formula & symmetry & system & theory & remark & result & experiment \\
\hline
Hf$_3$S$_5$Se & R3 & isolated sheet, 3-layer slab & r²SCAN & - & electron affinity χ 5.11 eV & - \\
SnSi2Ge3 & Imm2 & (010) surface, 18.2 Å film, hydrogen-capped & PW91 & - & calculated band-gap energy 0.49 eV & - \\
B2 ZrRu & Pm-3m & W substituting for Zr, 1 in 16 & r²SCAN+rVV10 & - & mean density of states in a window of roughly ±0.4 eV centred on E$_F$ 0.391 states/eV per atom & - \\
Hf2TaC3 & C2/m & (100) surface, 20.4 Å film & PBEsol & - & specific surface energy 1.85 J m⁻² & - \\
HfZr$_3$Nb$_2$C$_3$N$_3$ & Pm & - & PBEsol & - & D$_{calc}$ 8.514 g/cm3; average nearest-neighbor distance 2.244 Å; lattice constant a 5.570 Å; length of lattice vector b 3.207 Å; unit-cell edge length c 7.818 Å; lattice angle β of the conventional cell 90.01 degrees & - \\
CdSiSeTe$_2$ & R3m & isolated sheet, 1L & rev-vdW-DF2 & - & mean density of states in a window of roughly ±0.2 eV centred on E$_F$ 0.378 states/eV per atom & - \\
schreibersite (triiron phosphide) & - & - & PBEsol & - & lattice constant a 8.897 Å; unit-cell edge length c 4.314 Å & a = 9.1, c = 4.45 Å (tetragonal) \\
Ru$_2$RhPt & Pmm2 & - & PBEsol & - & mean density of states in a window of roughly ±0.4 eV centred on E$_F$ 1.261 states/eV per atom; shear modulus (VRH average) 126.1 GPa; Young's modulus E in the Hill approximation 334.5 GPa; Poisson's ratio (Hill) 0.326 & - \\
ordered WS$_{1.75}$Se$_{0.25}$ & P3m1 & As substituting for S (As$_{\mathrm{S}}$) (site 7 of 7), 1/21 substitution & rev-vdW-DF2 & - & substitutional energy 2.14 eV & - \\
LaCuSbO & P4/nmm & (100) surface, 4.1 Å film & PW91 & - & vacuum work function 4.22 eV & - \\
TiMo & C2/m & - & LDA & - & heat of formation -0.09 eV/atom & - \\
Ge2TeSe & Pmc21 & sheet, 1 layer & rev-vdW-DF2 & - & cleavage energy E$_{cl}$ 0.43 J m⁻² & - \\
ZnMn$_2$S$_4$ & Fd$\bar{3}$m & - & PW91 & - & net spin moment 0.61 μB/atom & - \\
Ga$_2$AlPAs$_2$ & Pm & - & rSCAN & doubtful: it includes the strain energy of another functional's geometry & heat of formation -0.55 eV/atom & - \\
TiMoN$_2$O$_2$ & C2/m & (001) surface, d$_{slab}$ = 18.9 Å & PBEsol & - & valence band maximum below the vacuum level 6.43 eV & - \\
digallium triselenide & P6$_1$22 & (0001) surface, d$_{slab}$ = 6.4 Å & HSE06@PBE & - & valence band maximum below the vacuum level 6.24 eV & - \\
WSSe & R3m & isolated sheet, 4-layer slab & PBE+D3(BJ) & doubtful & vacuum work function 5.58 eV & - \\
ordered Hg$_{0.5}$Zn$_{0.5}$S & P3m1 & - & AM05 & doubtful: it includes the strain energy of another functional's geometry & heat of formation -0.41 eV/atom & - \\
wurtzite Si$_{0.5}$Ge$_{0.5}$ & P6$_3$mc & (10$\bar{1}$0) surface, H-passivated thin film, t = 6.8 Å & PBEsol & - & distance between the slab's top and bottom atomic planes, not counting H 4.451 Å; shortest distance between non-H atoms 2.391 Å & - \\
chalcopyrite MgSiN2 & I-42d & (110) surface, 6.5 Å film & HSE06@PBE & - & calculated min. direct gap 3.890 eV & MgSiN2 (Pna21): smallest direct gap 6.35 eV (film, optical transmittance) \\
monoclinic zirconium dioxide & - & - & PBEsol & - & lattice constant a 5.131 Å; length of lattice vector b 5.215 Å; unit-cell edge length c 5.296 Å & a = 5.147, b = 5.205, c = 5.319 Å (powder XRD, on the paper's own axes) \\
TaNb$_2$Ge$_6$ & C222 & - & PBE+rVV10L & - & mean density of states in a window of roughly ±0.4 eV centred on E$_F$ 0.358 states/eV per atom & - \\
6R-calcium digermanide & R$\bar{3}$m & (11$\bar{2}$0) surface, d$_{slab}$ = 6.0 Å & PBEsol & - & vacuum work function 3.49 eV & - \\
CdMgSSe & R3m & (11-20) surface, 4.2 Å film & PBEsol & - & average nearest-neighbor distance 2.430 Å; film thickness measured between the outermost atomic centers 2.717 Å; minimum nearest-neighbour distance 2.369 Å & - \\
ordered WGe$_{0.5}$Si$_{1.5}$ & Amm2 & (010) surface, d$_{slab}$ = 6.9 Å & PBEsol & doubtful & mean density of states in a window of roughly ±0.2 eV centred on E$_F$ 0.645 states/eV per atom & - \\
orthorhombic Ag$_3$Sn & - & - & PBE & - & heat of formation -0.02 eV/atom & formation enthalpy -0.04862 eV/atom (298.15 K, solid-state EMF at 327-427 K) \\
thorium titanate & C2/c & - & r²SCAN & - & lattice constant a 10.82 Å; length of lattice vector b 8.594 Å; unit-cell edge length c 5.199 Å; lattice angle β of the conventional cell 115.1 degrees & a = 10.799, b = 8.57, c = 5.192 Å (single crystal, single-crystal XRD, on the paper's own axes) \\
Y$_2$ScInN$_4$ & P4mm & (110) surface, d$_{slab}$ = 9.5 Å & PBEsol & - & average nearest-neighbor distance 2.259 Å; film thickness measured between the outermost atomic centers 7.200 Å; minimum nearest-neighbour distance 2.144 Å & - \\
ordered Sn$_{0.5}$Ge$_{0.25}$Si$_{0.25}$ & R3m & (11$\bar{2}$0) surface, H-passivated thin film, t = 4.2 Å & PBEsol & - & electron affinity χ 3.35 eV & - \\
ScBiO$_2$Se & Cmcm & - & PBEsol & doubtful: the cell and its end members may not have kept one structure & enthalpy of mixing ΔH$_{mix}$ from the I4/mmm end members Bi$_2$O$_2$Se and Sc$_2$O$_2$Se 39.29 meV/atom & - \\
Ni$_2$SbTe$_2$ & P6$_3$/mmc & - & PBEsol & doubtful: it includes the strain energy of another functional's geometry & heat of formation -0.17 eV/atom & - \\
Zr$_2$Al & I4/mcm & (101) surface, d$_{slab}$ = 8.5 Å & PBE & - & mean density of states in a window of roughly ±0.2 eV centred on E$_F$ 1.192 states/eV per atom & - \\